DFT results

[DFT-LDA] TiOBr (space group No. 59): average volume per atom = 16.9 A^3/atom [measured: volume = 18.77 Å³/atom (diffraction)]
[DFT (PBEsol)] ordered Mg₀.₂₅Zn₀.₇₅O (space group No. 6): theoretical Eg = 1.22 eV [measured: Mg0.25Zn0.75O (alloy, P63mc): band gap = 3.83 eV (film, optical absorption)]
[DFT (PBE)] Fe₃NiAs₈ (space group No. 10): average DOS within approximately ±0.4 eV of the Fermi level = 0.350 states/eV per atom, electron spin polarization in an energy window around EF = 18.92 %, maximum site-projected spin moment = 0.537 μ_B
[DFT (PBE)] TiO₂ (010) (space group No. 62), 7.5 Å slab: ⟨dNN⟩ = 1.826 angstrom, height difference between the highest and lowest nuclei in the film = 6.081 angstrom, minimum interatomic distance = 1.820 angstrom
[DFT-LDA] Zr₃N₄ (space group No. 141), point defect Vac_Zr× (4-fold site), 28-site supercell (remark: doubtful: the moment doesn't fit the electron count, so bands are partly filled on this k-mesh): total spin moment per cell = 2.728 μ_B, maximum site-projected spin moment = 0.305 μ_B
[PET-OMat-S (machine-learned potential)] NiSb₂ (space group No. 58): average volume per atom = 21.5 A^3/atom [measured: volume = 19.00 Å³/atom (diffraction)]
[DFT (PBEsol)] ordered Hf₀.₂₅Zr₀.₂₅Ti₀.₅Si₂ (space group No. 21), point defect Zr_Si× (next to 2 Hf, 5 Si, 2 Ti and 1 Zr), 36-atom cell, chemical potentials of the pure elements: defect formation enthalpy ΔHf = 1.47 eV
[HSE06@PBE] Al3InN4 (space group P-43m), neutral Al-on-In antisite, 32-atom cell: theoretical largest eigenvalue gap in the neighborhood of the Fermi level = 3.825 eV, theoretical gap between the highest occupied and lowest unoccupied levels = 3.825 eV